First-principles data

Measurements on Si0.5Ge0.5 (diamond-type random alloy, Fd-3m) find a highest zone-centre phonon of 490 cm⁻¹ (film, 300 K, Raman scattering).
Task: estimate the HSE06 result for orthorhombic SiGe [Amm2] (+4.5% shear strain between [100] and [001]) (remark: without LO-TO splitting).
Answer: highest phonon wavenumber at q = 0 (without LO–TO splitting) 494 cm-1